First-principles data

[DFT (r2SCAN)] trigonal GdH3 [P-3c1] (remark: has imaginary modes; may be too low, without LO-TO splitting): highest phonon frequency ω_max = 1375 cm^-1
[DFT (r2SCAN)] tetragonal CaAgInF6 [P42nm]: Ag phonon band center = 85 cm^-1, Ca phonon band center = 230 cm^-1, In phonon band center = 180 cm^-1, F phonon band center = 259 cm^-1
[DFT (r2SCAN)] orthorhombic Nd4O4Se3 [Amm2]: average LO phonon energy = 34 meV
[r²SCAN+rVV10] tetragonal CsAgCl3 [I4/mmm]: computed band-gap energy = 0.00 eV
[DFT (r2SCAN)] zircon-type EuCrO4: mean onsite force constant of the europium atoms = 132 N/m, mean onsite force constant of the chromium atoms = 862 N/m, mean onsite force constant of the oxygen atoms = 216 N/m
[DFT (r2SCAN)] CaSn2S3 [P-3m1]: atomic volume = 24.4 Å³ per atom
[r²SCAN+rVV10 and HSE06] BaMn2Bi2 [I4/mmm]: frequency ω of the strongest infrared-active mode = 157 cm^-1, band strength A of the most intense IR absorption = 282 km/mol, total integrated IR intensity = 612 km/mol, frequency of the highest polar LO mode = 189 cm^-1
[DFT (r2SCAN)] orthorhombic Ba2ReO5 [Pnma]: vibrational contribution to the free energy at 50 K = 54 meV per atom, vibrational contribution to the free energy at 100 K = 51 meV per atom, vibrational contribution to the free energy at 200 K = 36 meV per atom, vibrational contribution to the free energy at 298 K = 13 meV per atom, vibrational contribution to the free energy at 600 K = -97 meV per atom, vibrational contribution to the free energy at 1000 K = -299 meV per atom
[r²SCAN and r²SCAN+rVV10] monoclinic AgBSe2 [C2/m]: frequency of the highest polar LO mode = 819 cm^-1
[DFT (r2SCAN)] orthorhombic Y4O4S3 [Amm2]: powder d_eff = 4.42 pm/V, maximum second-order NLO coefficient d for co-polarized fundamental and SH waves = 7.72 pm/V, Miller δ = 0.049 pm/V
[r²SCAN and r²SCAN+rVV10] rhombohedral Zn3In2Se6 [R3] (remark: signs depend on the cell's orientation): r33^ion = -0.95 pm/V, r13^ion = 0.92 pm/V, r51^ion = 0.29 pm/V, r11^ion = 0.30 pm/V, r41^ion = 0.12 pm/V, r22^ion = -0.10 pm/V
[r²SCAN+rVV10] tetragonal ordered MgTe0.75Se0.25 [P-4m2]: pressure coefficient of the highest-frequency mode = 6.9 cm-1/GPa, Grüneisen parameter of the highest-frequency mode = 0.95, min. Grüneisen γ (modes ≥ 50 cm-1) = -1.1, B0 = 41 GPa
[r²SCAN+rVV10] rhombohedral VSb3Se8 [R-3m], at 300 K: frequency at which the normalised accumulated lattice thermal conductivity for 100 nm crystallites reaches 50% = 50 cm^-1, frequency at which the normalised accumulated lattice thermal conductivity for 100 nm crystallites reaches 90% = 99 cm^-1
[PBEsol + SOC] tetragonal La2IrPt3Al4 [P-4m2]: ρ (I ∥ a) at 300 K = 42 uOhm cm, ρ (I ∥ c) at 300 K = 110 uOhm cm
[DFT (r2SCAN)] SrYF5 [C2/c]: static k value = 16.1
[r²SCAN+rVV10 and r²SCAN] orthorhombic Ga2Te5 [Cmc21] (remark: signs depend on the cell's orientation): piezoelectric charge coefficient d15 = 171 pC/N, piezoelectric charge coefficient d24 = 6.1 pC/N, piezoelectric charge coefficient d31 = -0.2 pC/N, piezoelectric charge coefficient d32 = -0.6 pC/N, piezoelectric charge coefficient d33 = 5.1 pC/N
[DFT (r2SCAN)] La2MnN3 [Immm]: one-dimensional rms displacement of La atoms at 298 K = 0.066 Å, one-dimensional rms displacement of Mn atoms at 298 K = 0.068 Å, one-dimensional rms displacement of N atoms at 298 K = 0.083 Å
[HSE06 + SOC] orthorhombic BaTa2O6 [Pbam], conduction electrons: max. power factor/τ (Seebeck magnitude ≥ 100 μV/K, T = 300 K) = 7.8 ×10¹⁰ W/(m K² s)
[r²SCAN+rVV10 and r²SCAN] skutterudite Sn3Ir2Te3: average LO phonon energy = 20 meV
[r²SCAN + SOC] hexagonal NaNbO2 [P63/mmc]: intrinsic carrier concentration at 900 K = 6e+15 cm⁻³
[r²SCAN + SOC] CaCu2Ge2 [I4/mmm] (remark: The undoped crystal's own electrons and holes change the coefficient by 10 μV/K or more up to 10²¹ per cm³ at 300 K, up to 10²¹ at 600 K and up to 10²¹ at 900 K, and the second set's often at heavier doping and lower temperature too. Those values hang on the overlap, and on giving electrons and holes the same relaxation time. r2SCAN can close a real gap): intrinsic carrier concentration at 300 K = 8.2e+21 cm⁻³, intrinsic carrier concentration at 600 K = 8.3e+21 cm⁻³, intrinsic carrier concentration at 900 K = 8.3e+21 cm⁻³
[HSE06 + SOC] Na2SO4 [Cmcm], electrons: peak τ-scaled power factor σS²/τ at 300 K = 3.0 ×10¹⁰ W/(m K² s), peak τ-scaled power factor σS²/τ at 600 K = 8.4 ×10¹⁰ W/(m K² s), peak τ-scaled power factor σS²/τ at 900 K = 15 ×10¹⁰ W/(m K² s)
[HSE06 + SOC] SbAsO4 [P21/m], holes: S (300 K, doping 1e+18 cm⁻³) = 630 μV K⁻¹, S (300 K, doping 1e+19 cm⁻³) = 432 μV K⁻¹, S (300 K, doping 1e+20 cm⁻³) = 244 μV K⁻¹, S (300 K, doping 1e+21 cm⁻³) = 92 μV K⁻¹
[DFT (r2SCAN)] hexagonal Sr5Ir3O12 [P-62m]: one-dimensional rms displacement of Sr atoms at 298 K = 0.076 Å, one-dimensional rms displacement of Ir atoms at 298 K = 0.057 Å, one-dimensional rms displacement of O atoms at 298 K = 0.077 Å
[DFT (r2SCAN)] Ta3Si [P42/n]: one-dimensional rms displacement of Ta atoms at 298 K = 0.058 Å, one-dimensional rms displacement of Si atoms at 298 K = 0.062 Å
[r²SCAN+rVV10] orthorhombic CaSn2O3 [Pnma], at 300 K: median velocity of phonons carrying heat along the worst-conducting direction = 1.4 km s⁻¹, median phonon lifetime (heat-carrying modes, minimum-κ direction) = 66 ps
[r²SCAN+rVV10] orthorhombic MnSnS3 [Pnma], at 300 K: size of cubic forces relative to harmonic forces in per cent for classical thermal motion = 20, four-phonon percentage of the total scattering rate of heat-carrying phonons = 15, percentage of lattice thermal conductivity from wave-like tunnelling = 10
[r²SCAN + SOC] monoclinic MgCrO4 [C2/m], conduction electrons (remark: The electrons are so heavy that they may hop rather than move in bands, which the calculation assumes): peak τ-scaled power factor σS²/τ at 300 K = 9.1 ×10¹⁰ W/(m K² s), peak τ-scaled power factor σS²/τ at 600 K = 9.7 ×10¹⁰ W/(m K² s), peak τ-scaled power factor σS²/τ at 900 K = 9.5 ×10¹⁰ W/(m K² s)
[DFT (r2SCAN)] NiGaS2 [I212121], at 300 K: a-axis lattice thermal conductivity of a single 100 nm grain = 2.7 W m-1 K-1, lattice thermal conductivity along the b axis within a single 100 nm grain = 2.7 W m-1 K-1, lattice thermal conductivity along the c axis within a single 100 nm grain = 2.4 W m-1 K-1
[r²SCAN + SOC] triclinic PdSi3P2 [P1] (remark: The undoped crystal's own electrons and holes change the coefficient by 10 μV/K or more up to 10¹⁸ per cm³ at 300 K, up to 10¹⁹ at 600 K and up to 10²⁰ at 900 K, and the second set's often at heavier doping and lower temperature too. Those values, of which some even have their sign reversed, hang on the gap, and on giving electrons and holes the same relaxation time. r2SCAN usually makes a gap too narrow. HSE06 gives these bands a gap of 0.35 eV): intrinsic thermopower at 300 K with a scattering rate proportional to the density of states = -180 μV K⁻¹, intrinsic thermopower at 600 K with a scattering rate proportional to the density of states = -138 μV K⁻¹, intrinsic thermopower at 900 K with a scattering rate proportional to the density of states = -113 μV K⁻¹
[r²SCAN+U and HSE06] SmCrO3 [Pnma]: static k value = 16.3; vs observed: static permittivity = 23.7 (polycrystal, impedance spectroscopy)
[DFT (r2SCAN)] trigonal ZnPtSbO6 [P-31c]: root-mean-square displacement of oxygen along the c axis at 298 K = 0.081 Å, O RMS displacement ⊥ c at 298 K = 0.076 Å